First-principles data

SevenNet-0 (machine-learned potential) gives zirconium monogermanide (#194) (remark: doubtful: it relaxed to a cell whose proportions differ from the given one's by over 8%) a volume of 20.9 Å³ per atom.
PBEsol gives PtRh (#59) a volume of 14.3 Å³ per atom.
PET-MAD-S 1.6 (machine-learned potential) gives La7In (Fm-3m) a volume of 34.0 Å³ per atom.
SOGGA11 predicts that PdAuAg (#107) has a volume of 16.9 Å³ per atom.
PET-OMAD-S (machine-learned potential) gives Lu2ZnSb (#38) a volume of 23.1 Å³ per atom.
PBEsol gives TiGeO4 (#119) a volume of 11.0 Å³ per atom.
HSE06 gives In2GaBSb2P2 (#25) a volume of 24.3 Å³ per atom.
PBEsol predicts that PdAuCuZn (#47) has a volume of 14.0 Å³ per atom.
rigid-ion Morse (force field) gives magnesium metasilicate (#12) (+1.6% isotropic strain within the (001) plane) a volume of 10.4 Å³ per atom. Experiment gives unstrained MgSiO3 (Pbca) a volume of 10.39 Å³/atom (diffraction).
MS0 gives WRu3N4 (#156) a volume of 11.1 Å³ per atom.
r2SCAN predicts that niobium gallium carbide MAX phase (+2.4% isotropic strain within the (11-20) plane) has a volume of 14.9 Å³ per atom.
r2SCAN+rVV10 gives ordered CuGa0.5In1.5 (#115) a volume of 19.3 Å³ per atom.
PET-OMAD-S (machine-learned potential) gives NaZnSeH (#166) (-1.5% isotropic strain within the (11-20) plane) a volume of 17.7 Å³ per atom.
PBEsol gives Au4O3 (#141) a volume of 16.2 Å³ per atom.
r2SCAN gives lutetium stannate (#227) a volume of 12.4 Å³ per atom.
r2SCAN+rVV10 gives CaMg2PdPt (#63) a volume of 20.4 Å³ per atom.
PBEsol predicts that L12 HfPt3 (#221) has a volume of 15.8 Å³ per atom. Experiment gives HfPt3 (P63/mmc) a volume of 15.83 Å³/atom (diffraction).
PBEsol gives CaMg3Se4 (#221) a volume of 21.7 Å³ per atom.
PBEsol predicts that ordered Sn0.3Si0.7 (#119) has a volume of 23.8 Å³ per atom.
MACE-MPA-0 (machine-learned potential) gives silver plumbite (#15) a volume of 18.8 Å³ per atom. In experiments on it, the volume is 17.30 Å³/atom (diffraction).
r2SCAN predicts that YNiB2 (#38) (at a pressure of 6 GPa) has a volume of 13.1 Å³ per atom.
LDA predicts that Rb2Na2ZrS3Se (#1) has a volume of 32.0 Å³ per atom.
MACE-MPA-0 (machine-learned potential) gives SrLuSb (#139) a volume of 32.3 Å³ per atom.
SCAN+rVV10 gives Sc4As3Se (#221) a volume of 20.3 Å³ per atom.